- zinc tin antimonide (ZnSnSb2) (space group I-42d), +2.4% biaxial strain in the (001) plane: PET-OMAD-S (machine-learned potential) lowest zone-centre optic mode frequency (negative when imaginary) 43.07 1/cm
- Ca2Bi2AlBO8 (space group Cm): r2SCAN+D3(BJ) (remark: doubtful: it includes the strain energy of another functional's geometry) formation energy per atom -2.42 eV per atom
- LaYPd2 (space group Pm): HISS calculated energy gap 0.00 eV
- zinc-blende boron nitride, +1% biaxial strain in the (111) plane, other dimensions held: GLLB-SC calculated energy gap 6.58 eV [experimental value: unstrained BN (cubic, F-43m): band gap = 6.1 eV]
- calcium metavanadate (CaV2O6) (space group C2/m), -4.5% biaxial strain in the (001) plane: r²SCAN (remark: doubtful: two programs disagree under PBEsol) unit-cell parameter a 9.654 angstrom [experimental value: CaV2O6 (C2/m): a = 10.063, b = 3.674, c = 7.04 Å (powder, synchrotron X-ray diffraction, on the paper's own axes)]
- InAl2NAs2 (space group P3m1): SCAN DOS within ~0.2 eV of EF 0.096 states/eV per atom
- ZrNi4Ga (space group F-43m): WC DOS within ~0.4 eV of EF 0.817 states/eV per atom
- TiGe (space group P-6m2), on the lattice of SnGe: PBEsol lowest zone-centre optic mode frequency (negative when imaginary) -45.87 1/cm
- SrZn2GaGe (space group I4mm): HISS lowest zone-centre optic mode frequency (negative when imaginary) 77.17 1/cm
- TaNbW2C3 (space group R3m): PET-MAD-S 1.6 (machine-learned potential) bulk modulus 279 GPa
- NaCa2TaO5 (space group Immm): CAM-B3LYP lowest zone-centre optic mode frequency (negative when imaginary) -117.4 1/cm
- Mg3Cd3Se2Te4 (space group P3m1): LDA CBM effective mass 0.11 m_0
- Mg2RuGa (space group P63/mmc): MACE-MPA-0 (machine-learned potential) cell volume per atom 18.1 A^3/atom
- In4Co4BiSb3 (space group P-43m): HSE06 calculated energy gap 0.00 eV
- TaNbPt2Au8 (space group C2/m): r2SCAN+SOC DOS within ~0.4 eV of EF 0.632 states/eV per atom
- CaYAgTe3 (space group Cmcm): HSE06 calculated energy gap 1.37 eV
- WRuCu2 (space group I4/mmm): r2SCAN+rVV10 cell volume per atom 13.0 A^3/atom
- Ba2Y2LiAg3 (space group I4mm): SevenNet-l3i5 (machine-learned potential) polycrystalline transverse sound velocity 1.484 km s⁻¹, Debye temperature from elastic wave velocities 158.7 K
- LiRbKAs (space group F-43m): PBEsol DOS within ~0.2 eV of EF 0.804 states/eV per atom, mean magnitude of the group velocity on the Fermi surface 0.793 10⁵ m/s
- ZnIr2Ga (space group Fm-3m): HSE06 DOS within ~0.2 eV of EF 0.177 states/eV per atom, mean magnitude of the group velocity on the Fermi surface 13.15 10⁵ m/s
- Sn3GeSi6 (space group R3m), +2.25% shear strain between [0001] and [11-20]: HSE06 calculated direct band gap 0.421 eV
- TaPtCu4 (space group F-43m): PBEsol (remark: without LO-TO splitting) highest Γ-point phonon frequency 393 1/cm
- SnCuGe (space group F-43m): r²SCAN isotropic shear modulus μ (Hill approximation) 6.68 GPa, VRH-averaged elastic modulus E 19.52 GPa, C11 116.5 GPa, C12 66.87 GPa, C44 1.56 GPa, isotropic Poisson ratio (VRH) 0.461
- KVBr4Cl2 (space group I-4m2): PBEsol direction-averaged hole mass mh (harmonic mean) 1.704 m_0, highest Gamma-point phonon wavenumber of the calculated cell 366.2 1/cm